## Ho4BS3 (space group No. 65)
r2SCAN meta-GGA results
average volume per atom: 20.4 Å³/atom

## ordered SrSe0.25S0.75 (space group No. 221)
HSE06 hybrid DFT results
average volume per atom: 28.4 Å³/atom

## FeAlTeO6 (space group No. 163)
r2SCAN+U results
average volume per atom: 10.2 Å³/atom

## Ta4MoC4 (space group No. 156)
r2SCAN meta-GGA results
average volume per atom: 11.8 Å³/atom

## CaZr5O11 (space group No. 63)
r2SCAN meta-GGA results
average volume per atom: 14.5 Å³/atom

## Ag3TaSe4 (space group No. 215)
r2SCAN+rVV10 results
average volume per atom: 29.1 Å³/atom

## Mg3Se2S (space group Cc)
HSE06 hybrid DFT results
average volume per atom: 25.1 Å³/atom

## CdSbSe2Cl (space group No. 12)
r2SCAN+rVV10 results
average volume per atom: 26.2 Å³/atom

## beta-Nb2C (space group P-31m)
r2SCAN meta-GGA results
average volume per atom: 14.1 Å³/atom

## PrRh6P4 (space group P-6)
r2SCAN meta-GGA results
average volume per atom: 14.6 Å³/atom

## CaLa2CoO6 (space group R-3)
r2SCAN+U results
average volume per atom: 12.8 Å³/atom

## Na3LaO3 (space group No. 221)
r2SCANh results
average volume per atom: 16.4 Å³/atom

## BiScO3 (space group No. 161)
r2SCAN meta-GGA results
average volume per atom: 13.8 Å³/atom
observed: BiScO3 (C2): volume = 13.73 Å³/atom (diffraction)

## Ca7Bi3O2 (space group No. 65)
vdW-DF-cx results
average volume per atom: 24.2 Å³/atom

## Mg2SnGeN4 (space group No. 31)
r2SCANh results
average volume per atom: 12.6 Å³/atom

## Sr2Co(BO3)2 (space group C2/m)
r2SCAN+U results
average volume per atom: 11.4 Å³/atom

## Heusler LiAg2Sn
DFT (PBEsol) results
average volume per atom: 17.6 Å³/atom
observed: volume = 17.90 Å³/atom (293 K, diffraction)

## HgCrTeO6 (space group No. 149)
r2SCAN meta-GGA results
average volume per atom: 12.4 Å³/atom

## Gd2GaAsO7 (space group No. 74)
r2SCAN meta-GGA results
average volume per atom: 11.5 Å³/atom

## ZrSb (space group No. 63)
vdW-DF-cx results
average volume per atom: 23.0 Å³/atom

## chalcopyrite LiAlTe2
r2SCAN+rVV10 results
average volume per atom: 29.6 Å³/atom

## Li8TaNb7O24 (space group R3)
HSE06 hybrid DFT results
average volume per atom: 10.5 Å³/atom

## InGeTe3 (space group R-3)
r2SCAN+rVV10 results
average volume per atom: 31.9 Å³/atom

## Mg3ReN4 (space group No. 31)
r2SCAN meta-GGA results
average volume per atom: 12.9 Å³/atom